How well do first-principles methods describe In2S3 (I41/amd)?

### Band gap
| source | value | notes |
|---|---|---|
| PBEsol+D3 | 1.05 eV | calculated |
| DFT-HSE06 | 1.90 eV | calculated |
| DFT-PBEsol | 1.04 eV | calculated |
| r2SCAN+rVV10 | 1.45 eV | calculated |
| DFT-r2SCAN | 1.40 eV | calculated |
| r2SCANh | 2.01 eV | calculated |
| DD-RSH-CAM with spin-orbit coupling | 2.25 eV | calculated |
| HISS | 2.36 eV | calculated |
| DFT (LDA) | 0.95 eV | calculated |
| lab | 2.0 eV | β, direct |
| lab | 2.12 eV | powder, optical characterisation |
| lab | 2.1 eV | β, indirect |
| lab | 1.96 eV | - |

### Volume
| source | value | notes |
|---|---|---|
| r2SCAN+rVV10 | 23.68 Å³/atom | calculated |
| MACE-MPA-0+D3(BJ) (machine-learned potential) | 23.6 Å³/atom | calculated |
| DFT (LDA) | 23.05 Å³/atom | calculated |
| DFT-HSE06 | 24.01 Å³/atom | calculated |
| r2SCANh | 23.87 Å³/atom | calculated |
| PET-MAD-S 1.6 (machine-learned potential) | 23.93 Å³/atom | calculated |
| DFT-r2SCAN | 24.06 Å³/atom | calculated |
| lab | 23.49 Å³/atom | 293 K, diffraction |

### Thermal expansion at 300 K
| source | value | notes |
|---|---|---|
| DFT-r2SCAN | 9.4 10⁻⁶/K | calculated |
| lab | 6.7 10⁻⁶/K | tetragonal beta, ordered-vacancy defect spinel, along c, 309 to 704 K, temperature-dependent synchrotron powder XRD |